## Ca2BaSeO6 (R-3)
DFT-PBEsol results
average high-frequency dielectric constant: 3.897
n∞ (orientational average): 1.974
birefringence Δn (ne − no): -0.016

## β-Si3N4 (P6_3/m), -0.75% uniaxial strain along [11-20]
r2SCAN+D3(BJ) results
average high-frequency dielectric constant: 4.002
n∞ (orientational average): 2.000
observed: Si3N4 (β, P63/m): refractive index 2.05 (at 589 nm, least principal value, depends strongly on additives or impurities); unstrained Si3N4 (P63/m): electronic permittivity 4

## Pt3Ti3GeSi2 (Imm2)
DFT-PBEsol results
remark: doubtful
average high-frequency dielectric constant: 18.35
n∞ (orientational average): 4.284

## Pt2Te2Cl3F (P1)
GAM results
remark: doubtful
average high-frequency dielectric constant: 9.078
n∞ (orientational average): 3.013

## InCuBe2Te4 (I-42m)
GAM results
average high-frequency dielectric constant: 9.312
n∞ (orientational average): 3.052

## HfRb2Cl2I4 (C2/m)
DFT-PBEsol results
average high-frequency dielectric constant: 4.019
n∞ (orientational average): 2.005

## InBaSiH (P3m1)
DFT-PBEsol results
remark: doubtful
average high-frequency dielectric constant: 17.43
n∞ (orientational average): 4.175

## TiBaP2S8 (P-3), +3% biaxial strain in the (0001) plane
r2SCAN+D3(BJ)-ATM results
remark: doubtful
average high-frequency dielectric constant: 8.671
n∞ (orientational average): 2.945

## AlTaSeCl4 (C2)
DFT-r2SCAN results
remark: doubtful
average high-frequency dielectric constant: 5.091
n∞ (orientational average): 2.256

## Zn2Cd2CaTe5 (Imm2)
DFT-PBEsol results
remark: doubtful
average high-frequency dielectric constant: 7.858
n∞ (orientational average): 2.803

## Li2KAsS4 (I-42m)
DFT-PBEsol results
average high-frequency dielectric constant: 4.619
n∞ (orientational average): 2.149

## Na2LiAlI4 (I4/mmm)
DFT-PBEsol results
remark: doubtful
average high-frequency dielectric constant: 6.574
n∞ (orientational average): 2.564